First-principles data

Compound, Symmetry, System, Method, Remark, Result, experiment
CdZnSi2O6, R3, -, r²SCAN, -, calculated energy band gap 3.7 eV, -
Mn1 Te1, "P6₃/mmc, hexagonal", ε_biax = +3% in the (112̄0) plane, GGA-PBEsol, -, atomic volume 22 A^3/atom, unstrained Mn1 Te1 (Fm-3m): volume 26.73 Å³/atom (diffraction)
B2 LuAg, -, -, SCAN, -, average DOS within approximately ±0.2 eV of the Fermi level 0.521 states/eV per atom; mean Fermi speed 6.957 10⁵ m/s, -
Cs2FBr, Fm-3m, -, WC, -, atomic volume 32 A^3/atom, -
Cd1 Co1 S2 Sb2, "Pm, monoclinic", -, DFT-LDA, -, min. Cd–1NN distance 2.566 Å; maximum first-shell Cd–neighbour separation r_max 2.902 Å, -
Ni7 Pd1 Si8, "Cm, monoclinic", -, MACE-MPA-0 (machine-learned potential), -, lowest q = 0 optical phonon frequency ν_opt (minus sign if imaginary) 91.07 cm^-1, -
NaSrIn3P4, P-43m, -, GGA-PBEsol, -, calculated energy band gap 0.3 eV, -
Pb3C2Ge, Cmc21, -, PET-OMAD-S (machine-learned potential), -, heat of formation 1.2 eV per atom, -
Ag3 Fe3 Ga2, "Pmmm, orthorhombic", +2.25% shear deformation between [010] and [001], GGA-PBE, -, net magnetic moment μ 0.9 μB/atom, -
Mo1 S4 W1, "P6̄m2, hexagonal", -, GW (G0W0@PBE), -, calculated energy band gap 1.3 eV, "Mo1 S4 W1 (alloy, P63/mmc): band gap 1.4 eV (photoluminescence at ambient conditions)"
C1 Fe3 Ga1, "Pm3̄m, cubic", -, GGA-PBEsol, -, atomic volume 10 A^3/atom, -
Ta3Hf4TiSi8, Pmm2, -, r²SCAN+D3(BJ), -, heat of formation -0.4 eV per atom, -
BaSb2O6, P-31m, +2.4% biaxial strain in the (0001) plane, GGA-PBE, -, strain perpendicular to the (0001) plane -2.057 %, -
Nb2 S8 Ta1 V1, -, "two-dimensional structure, isotropic in-plane strain of +2.4%", CHGNet 0.3.0 (machine-learned potential), -, energy difference ΔE with respect to the unstrained lattice 6.492 meV/atom; mean in-plane 2D stress (positive = tensile) 1.323 N/m, -
C2 Mo1 Si1, "P3m1, trigonal", -, PET-MAD-S 1.6 (machine-learned potential), -, bulk modulus B 214 GPa, -
L12 Au₃Ni, -, pressure: 8 GPa, PET-OMat-S (machine-learned potential), without LO-TO splitting, maximum zone-center phonon frequency (no LO-TO splitting) 184 cm^-1, -